Calculated properties

Within LDA, rhombohedral ordered Hf<sub>0.5</sub>Zr<sub>0.5</sub>C (R-3m) is found to have a D(E) averaged from about 0.2 eV below to about 0.2 eV above E<sub>F</sub> of 0.149 states/eV per atom.
hexagonal SnAuY (P6<sub>3</sub>mc) was studied in PBE, where its D(E) averaged from about 0.2 eV below to about 0.2 eV above E<sub>F</sub> equals 0.148 states/eV per atom.
Within PBE, tetragonal AgCo<sub>2</sub>W (P4/mmm) (lattice fixed to that of TaCo<sub>2</sub>Ag) is found to have a D(E) averaged from about 0.2 eV below to about 0.2 eV above E<sub>F</sub> of 1.328 states/eV per atom, a mean Fermi velocity ⟨v<sub>F</sub>⟩ of 2.130 10⁵ m/s, a max. atomic spin moment m<sub>s</sub> of 0.000 μB and a degree of spin polarisation around E<sub>F</sub> of 41.87 %.
When ZrN (Fm-3m) is measured, the plasma energy is 7.66 eV (film, 295 K, Drude-Lorentz fit to published optical spectra) and the plasma energy is 7.35 eV (film, 295 K, Drude-Lorentz fit to published optical spectra). Within r²SCAN, rock-salt zirconium nitride (+1.2% (001) biaxial strain) is found to have a D(E) averaged from about 0.2 eV below to about 0.2 eV above E<sub>F</sub> of 0.328 states/eV per atom, a mean Fermi velocity ⟨v<sub>F</sub>⟩ of 10.27 10⁵ m/s, a Drude ħω_p (rms average over x, y and z) of 8.763 eV, a Drude plasma frequency for light polarized in the basal plane of 8.691 eV, an unscreened plasma frequency along c of 8.905 eV and a direction-averaged ρλ of 6.812 10⁻¹⁶ Ω m².
Within LDA, TaMoC2 (P-3m1) (on the lattice of TaNbC2) is found to have a D(E) averaged from about 0.2 eV below to about 0.2 eV above E<sub>F</sub> of 0.601 states/eV per atom and a mean Fermi velocity ⟨v<sub>F</sub>⟩ of 3.456 10⁵ m/s.
Within LDA, hexagonal niobium carbide (P6<sub>3</sub>/mmc) (lattice fixed to that of NbN) is found to have a D(E) averaged from about 0.2 eV below to about 0.2 eV above E<sub>F</sub> of 0.551 states/eV per atom.
cubic WMgBa<sub>2</sub>S<sub>6</sub> (Fm-3m) was studied in TPSS, where its D(E) averaged from about 0.2 eV below to about 0.2 eV above E<sub>F</sub> equals 0.227 states/eV per atom.
hexagonal TiBeSi (P6<sub>3</sub>/mmc) was studied in TPSS, where its D(E) averaged from about 0.2 eV below to about 0.2 eV above E<sub>F</sub> equals 0.272 states/eV per atom.